DFT results

- In2Lu (P6/mmm): GAM near-Fermi-level density of states (DOS, window half-width ≈ 0.4 eV) 0.443 states/eV per atom
- Hf2Ni4ZnGa (P312): r2SCAN ρ 10.76 g/cc, mean nearest-neighbour distance 2.486 Å, length of lattice vector a 6.997 Å, lattice constant c 7.935 Å
- LuBiH2O2S2 (Pm): HSE06 theoretical direct gap Eg,dir 3.378 eV
- BiOsCa2O6 (R-3), -2% (0001) biaxial strain: optB88-vdW net magnetic moment μ 0.29 μB per atom
- NpB2 (P6/mmm): rMS-RPBEl net magnetic moment μ 0.00 μB per atom [measured: saturation moment per atom = 0.1 μB (AlB2 type, approximate, magnetization)]
- W5As4 (I4/m): PET-OMAD-S (machine-learned potential) atomic volume 16.7 Å³ per atom
- LaSF (P63/mmc): LDA theoretical Eg 1.66 eV [measured: LaSF (P4/nmm): band gap = 2.8 eV (optical absorption edge)]
- In2AuPd2Co (P-4m2): PBEsol atomic volume 16.9 Å³ per atom